Computed values

## fluorite-type HgF2
r2SCAN meta-GGA results
Poisson's ratio (Hill): 0.411

## Bi2S3 [R-3m], +1.5% biaxial strain in the (0001) plane
r2SCAN+D4 results
theoretical E_g (direct): 0.941 eV
experiment: Bi2S3 (Pnma): smallest direct gap 1.7 eV (electrodeposited film)

## TiMo6 [Fmmm, No. 69], -0.8% biaxial strain parallel to (010)
DFT (PBEsol) results
volume per atom: 15 Å3/atom

## MgPtTiO4 [Imma, No. 74], uniaxially strained by +1% along [001]
DFT (PBEsol) results
lattice parameter a: 5.694 angstrom
lattice constant b: 5.879 angstrom
lattice parameter c: 9.947 angstrom
D_calc: 6.608 g cm⁻³
average nearest-neighbour interatomic distance: 1.989 angstrom
minimum first-shell distance around Mg: 2.001 angstrom

## PbTiO3 [Pm-3m], on the lattice of CaTiO3
r2SCAN meta-GGA results
theoretical E_gap: 1.9 eV

## B2AsSb [P-4m2, No. 115], ε_biax = +2% in the (001) plane, all other strains zero
GW (G0W0 from PBE) results
theoretical E_gap: 1.3 eV

## Ga2Al4As3Sb3 [Cm, No. 8], +1.5% biaxial strain parallel to (100)
HSE06@PBE results
theoretical E_gap: 1.0 eV

## Ni2SeTe, freestanding sheet
AM05 results
heat of formation: -0.1 eV/atom

## Co2SSb2O [Pm, No. 6]
PET-OMAD-S (machine-learned potential) results
remark: without LO-TO splitting
top zone-centre optical mode: 401 cm^-1

## Mg2Cu3O5 [R3m, No. 160]
DFT (PBE) results
heat of formation: -1.3 eV/atom

## Zr6TiTe2 [P-62m]
rSCAN results
remark: doubtful: it includes the strain energy of another functional's geometry
heat of formation: -0.5 eV/atom

## HfZrO4 [P4/mmm, No. 123]
r2SCAN meta-GGA results
volume per atom: 11 Å3/atom

## Sc5InN6 [P2/m, No. 10], ε_biax = +2.4% in the (001) plane, all other strains zero
DFT (PBE) results
m_h* (harmonic average over directions): 0.443 m_0
strain energy per atom: 19.54 meV per atom
mean biaxial stress (tension positive): 10.54 GPa

## Ge2As2Te5 [P-3m1], +2% biaxial strain in the (0001) plane, other dimensions held
r2SCAN meta-GGA results
theoretical E_g (direct): 0.424 eV

## TmCoGa3 [Cmcm, No. 63]
DFT (PBE) results
volume per atom: 17 Å3/atom

## B4N3As [P3m1, No. 156]
SCAN results
theoretical E_gap: 0.0 eV

## RuS2 [Pnnm, No. 58]
GW (G0W0 from PBE) results
theoretical E_g (direct): 1.285 eV
experiment: RuS2 (Pa-3): smallest direct gap 1.85 eV

## CdGe2Br6 [P-3m1, No. 164]
GLLB-SC results
remark: doubtful
m_h* (harmonic average over directions): 2.049 m_0

## CeAuSn [P63mc]
DFT (PBEsol) results
lattice parameter a: 4.734 angstrom
lattice parameter c: 7.403 angstrom
D_calc: 10.54 g cm⁻³
average nearest-neighbour interatomic distance: 2.892 angstrom
minimum first-shell distance around Ce: 3.058 angstrom
longest Ce bond length in the first coordination shell: 3.701 angstrom
experiment: a = 4.727, c = 7.716 Å (diffraction)

## S [Pm-3m]
DFT (PBEsol) results
remark: doubtful
Fermi-surface average of v_F: 15.05 10⁵ m/s

## As8Se9 [R-3m], on the lattice of As8Te9
LAK results
remark: doubtful
density of states N(E) averaged over approximately E_F ± 0.4 eV: 0.097 states/eV per atom

## CdHgZn2S4 [P3m1, No. 156]
DFT (PBE) results
volume per atom: 23 Å3/atom

## Mg2Sn2SiO8 [C2/m]
DFT (PBE) results
volume per atom: 12 Å3/atom

## CaSrHf2O6 [Amm2]
DFT (PBE) results
remark: doubtful: it includes the strain energy of another functional's geometry
heat of formation: -3.4 eV/atom